When Li2BiSbS4 [Pmma] is calculated with r²SCAN (remark: doubtful), the longest S–neighbour distance in the first coordination sphere is 2.942 Å. We ran LAK on GeSi3O8 [P3] (-0.8% uniaxial strain along [0001]) and found that its calculated minimum direct band gap is 5.254 eV. We ran MACE-MPA-0 (machine-learned potential) on Au2CoSn [No. 225] and found that its ΔE_f is 0.2 eV atom⁻¹. When fluorite calcium fluoride is calculated with PBE+D3(BJ) (remark: without LO-TO splitting), the maximum zone-center phonon frequency (no LO-TO splitting) is 319 cm⁻¹. Measurements on it find a highest zone-centre phonon of 323 cm⁻¹ (fluorite, single crystal, 300 K, Raman spectroscopy). When NiZnInP [No. 156] is calculated with GGA-PBE, the ΔE_f is -0.1 eV atom⁻¹. We ran GGA-PBEsol on W3CrN4 [P3m1] and found that its net magnetization is 0.2 μ_B/atom. When Pb3S2Se [P-3m1] is calculated with MACE-MPA-0 (machine-learned potential), the volume per atom is 28 Å^3/atom. We ran GGA-PBEsol on CdMnTe2 [P4/mmm] (remark: not the ground state; doubtful: it includes the strain energy of another functional's geometry) and found that its ΔE (vs. P-3m1 phase) is 11.42 meV/atom. We ran GFN1-xTB (tight binding) on ordered Sn0.2Si0.8C [No. 160] (under 3 GPa) and found that its lowest q = 0 optical phonon frequency ν_opt (minus sign if imaginary) is 87.38 cm⁻¹. We ran HSE06@PBE on Zn4SSe2Te [No. 156] ((0001) in-plane biaxial strain of +0.8%) and found that its calculated band gap E_g is 1.2 eV. We ran PBE0@PBE on Rb3NbO8 [No. 121] and found that its calculated band gap E_g is 5.9 eV. When aluminium chloride [No. 148] (using the FeCl3 cell parameters) is calculated with HSE, the calculated band gap E_g is 6.3 eV. We ran GGA-PBEsol on TlAlSb2 [No. 115] (remark: doubtful) and found that its stiffness matrix element C44 is 26.17 GPa, its ν_H is 0.325, its polycrystalline longitudinal sound velocity is 3.343 km/s, its transverse sound velocity v_t of the polycrystalline aggregate is 1.701 km/s and its Debye temperature Θ_D from the average sound velocity is 177.3 K. When niobium disulphide [No. 164] is calculated with r2SCAN+rVV10, the lowest q = 0 optical phonon frequency ν_opt (minus sign if imaginary) is 218.0 cm⁻¹. We ran GGA-PBE on Mg2LaMnAl2 [No. 63] and found that its unit-cell parameter a is 4.402 Å, its unit-cell parameter b is 16.95 Å and its lattice parameter c is 7.087 Å. When iron palladium [No. 156] is calculated with GGA-PBEsol, the DOS near E_F (about ±0.2 eV) is 1.037 states/eV per atom, the average Fermi velocity is 2.777 10⁵ m/s, the spin polarisation of the electronic states near the Fermi level is -68.17 % and the largest on-site spin moment is 2.809 Bohr magnetons. Measurements on FePd (P4/mmm) find an ordered moment of 3.01 μB (for Fe, extrapolated from room temperature to 0 K, by neutron diffraction). We ran BLYP+D3 on Cu2InAlSe4 [No. 82] and found that its calculated minimum direct band gap is 0.384 eV. We ran GGA-PBEsol on MnCoNi2 [No. 47] ((010) in-plane biaxial strain of +1%) and found that its unit-cell parameter a is 2.486 Å, its unit-cell parameter b is 3.468 Å, its lattice parameter c is 4.989 Å, its density ρ is 8.929 g/cc, its mean nearest-neighbor separation is 2.453 Å and its d_min(Ni–first shell) is 2.435 Å. We ran PET-OMat-S (machine-learned potential) on TaW2Ge3Si3 [No. 107] and found that its lowest q = 0 optical phonon frequency ν_opt (minus sign if imaginary) is 91.89 cm⁻¹. When a two-dimensional (2D) nanosheet of GeBiSbTe4 (uniaxial strain ε_xx = +3%, x ∥ shortest lattice vector) is calculated with HSE06@PBE, the calculated band gap E_g is 0.6 eV. We ran GGA-PBEsol on HfZrGe2O8 [No. 25] (under 7.5 GPa) and found that its calculated minimum direct band gap is 1.397 eV. We ran GW (G0W0 from PBE) on 2H-tin(IV) sulfide ((0001) in-plane biaxial strain of -0.5%) and found that its calculated minimum direct band gap is 2.698 eV. In the lab, unstrained SnS2 (CdI2 type, P-3m1) shows a smallest direct gap of 2.88 eV (single crystal, forbidden direct transitions, optical absorption). We ran DFT-LDA on ordered Ga1.5Al0.5O3 [No. 146] and found that its calculated minimum direct band gap is 3.439 eV. Experiment gives Ga1.5Al0.5O3 (alloy, monoclinic beta, C2/m) a band gap of 5.15 eV (film, XPS energy loss onset). When Sc2TaNbN4 [No. 156] (ordered P3m1 structure with 30% unlike-atom pairs) is calculated with PET-OMAD-S (machine-learned potential), the volume per atom is 11 Å^3/atom.